Q: What does HSE06 give for SnSi2Ge3 [I-4m2] (+2% biaxial strain in the (001) plane)?
A: The theoretical minimum vertical band gap is 0.603 eV.

Q: What does SevenNet-0 (machine-learned potential) give for ordered In0.5Ga0.25Al0.25Sb [Cm] (remark: without LO-TO splitting)?
A: The highest phonon wavenumber at q = 0 (without LO–TO splitting) is 276 cm-1.

Q: What does PBEsol give for Hf2Zr2Ti3N7 [R3m] (+1.5% biaxial strain parallel to (0001))?
A: The DOS within ~0.4 eV of E_F is 0.344 states/eV per atom.

Q: What does PBE give for Sc3InN4 [C2/m]?
A: The lattice parameter along the a axis is 14.06 angstrom, the unit cell dimension b is 3.235 angstrom, the unit-cell edge length c is 10.65 angstrom, the ρ_calc is 5.347 g/cm³, the average distance from each atom to its closest neighbor is 2.243 angstrom and the lattice parameter β (conventional cell) is 128.4 deg.

Task: estimate the PBE result for w-BN [P63mc] (-0.8% uniaxial strain along [11-20]).
Answer: ε(0) 7
As measured, unstrained BN (hexagonal, P63/mmc) has a static permittivity of 4 (ceramic, at 1 MHz, hot-pressed).

Task: estimate the PBEsol result for rock-salt YSb [Fm-3m].
Answer: cell volume per atom 29 Å³/atom
In the lab, it shows a volume of 29.28 Å³/atom (diffraction).

Task: estimate the PBE result for TiN (in the HfN lattice) (remark: without LO-TO splitting).
Answer: highest phonon wavenumber at q = 0 (without LO–TO splitting) 295 cm-1

Task: estimate the PET-MAD-S 1.6 (machine-learned potential) result for ordered Sn0.25Si1.25Ge0.5C [P3m1] (+3% biaxial strain parallel to (10-10)).
Answer: cell volume per atom 15 Å³/atom

Q: What does PBEsol give for cubic CdSe [F-43m] (in the CdS lattice) (remark: without LO-TO splitting)?
A: The highest phonon wavenumber at q = 0 (without LO–TO splitting) is 208 cm-1.
Experimentally, unstrained CdSe (zincblende, F-43m) has a zone-centre TO phonon of 169 cm⁻¹ (300 K).

Task: estimate the r2SCAN result for ordered RbAuI2.5Cl0.5 [Cm] ((100)-plane biaxial strain: -3%, cell clamped out of plane).
Answer: theoretical electronic band gap 0.5 eV

Q: What does GW (G0W0@LDA) give for HfSnO4 [P-4m2]?
A: The theoretical minimum vertical band gap is 3.556 eV.

Q: What does ADP (force field) give for bcc Ni?
A: The cell volume per atom is 11 Å³/atom.
As measured, Ni (Fm-3m) has a volume of 10.94 Å³/atom (293 K, diffraction).

Task: estimate the r²SCAN+rVV10 result for WRe3O12 [Pmm2].
Answer: formation energy -1.8 eV/atom

Task: estimate the LDA result for KLiS2 [P63/mmc] (remark: doubtful: it includes the strain energy of another functional's geometry).
Answer: formation energy -1.0 eV/atom

Task: estimate the PBEsol result for TiSi [Cmmm] ((100)-plane biaxial strain: +2.4%, cell clamped out of plane).
Answer: frequency of the lowest Γ-point optical mode (negative values denote imaginary frequencies) 105.9 cm-1

Task: estimate the r2SCAN result for Ag3PS3 [R3c] (in the Ag3AsS3 lattice).
Answer: average distance from each atom to its closest neighbor 2.274 angstrom and average P-site bond length (3 nearest neighbors) 2.150 angstrom

Q: What does PET-OMat-S (machine-learned potential) give for FeCoNi [P3m1] (shear strain of +3.6% between the [0001] and [1-100] directions)?
A: The strain-induced change in total energy is 1.518 meV/atom and the shearing stress is 1.161 GPa.

Q: What does r2SCAN give for HgMnTe2 [Cm]?
A: The magnetic moment per atom is 0.0 μB/atom.

Q: What does PET-OMAD-S (machine-learned potential) give for Hf2ZrCN2 [Imm2] (+1% biaxial strain parallel to (001))?
A: The strain-induced change in total energy is 3.557 meV/atom and the mean in-plane stress σ_∥ (positive = tensile) is 4.752 GPa.

Q: What does LDA (VWN) give for 4H-SiC (-2.4% biaxial strain parallel to (0001))?
A: The conduction-band effective mass is 0.35 m₀.
In experiments on unstrained SiC (4H, P63mc), the electron mass is 0.4 m_e (per valley with 3 valleys, used for Richardson constant on (0001)).

Task: estimate the PBEsol result for Sc2In [P63/mmc] (+1% biaxial strain parallel to (11-20)).
Answer: lattice strain Δd/d_0 of the (11-20) planes -0.720 %

Q: What does LDA give for CoVTe4 [P-6m2]?
A: The DOS within ~0.2 eV of E_F is 0.739 states/eV per atom, the near-E_F spin polarization is -28.99 % and the maximum site-projected spin moment is 0.612 μ_B.

Task: estimate the PBE+U result for ScFeF5 [Cmcm].
Answer: lattice parameter along the a axis 3.933 angstrom, unit cell dimension b 10.43 angstrom and unit-cell edge length c 10.14 angstrom

Q: What does WC give for CsPbClI2 [Pmmm]?
A: The theoretical minimum vertical band gap is 2.344 eV.